triclinic C₇H₆ClNO₄S (P1̄), [001] axis strained uniaxially by -1.5% / GAM (remark: doubtful: the cell may not be fully relaxed) / theoretical smallest direct gap: 2.592 eV
LiH4PCO3 (P21/c), -2.4% uniaxial strain along [010] / r2SCANh / theoretical smallest direct gap: 7.717 eV
trigonal Sr₃Ga₃Ge₂TaO₁₄ (P321), +2% (0001) biaxial strain / TM / theoretical smallest direct gap: 3.634 eV
orthorhombic InGa₂Al₄P₇ (Imm2) / HSE / theoretical smallest direct gap: 2.171 eV
AgGaS2 (P3m1) / MS2 / theoretical smallest direct gap: 1.449 eV; vs observed: AgGaS2 (I-42d): band gap = 2.58 eV
triclinic C₂₀H₁₀N₂ (P1̄) / GW (G0W0 from HSE06) / theoretical smallest direct gap: 2.648 eV
trigonal Sn₃P₂Se₆ (P3̄) / LAK / theoretical smallest direct gap: 0.987 eV
monoclinic C₄H₄Br₂HgN₂ (C2/c) / rVV10 / theoretical smallest direct gap: 1.692 eV
tetragonal LiLuO₂ (I4₁/amd), +1.5% (110) biaxial strain / r2SCANh / theoretical smallest direct gap: 5.377 eV
tetragonal K₂UO₄ (I4/mmm), +2% (100) biaxial strain / AK13 / theoretical smallest direct gap: 2.044 eV
trigonal CdMg₇S₆Se₂ (P3m1), under biaxial strain of +3% in the (0001) plane, other dimensions fixed / HSE / theoretical smallest direct gap: 3.284 eV / energy relative to the unstrained cell: 16.46 meV/atom / mean in-plane stress, positive in tension: 3.544 GPa
tetragonal Tl₂ZnF₄ (I4/mmm), +2% (001) biaxial strain / HSE / theoretical smallest direct gap: 5.020 eV / median energy of the optical transitions: 8.795 eV / energy relative to the unstrained cell: 2.220 meV/atom / mean in-plane stress, positive in tension: 1.183 GPa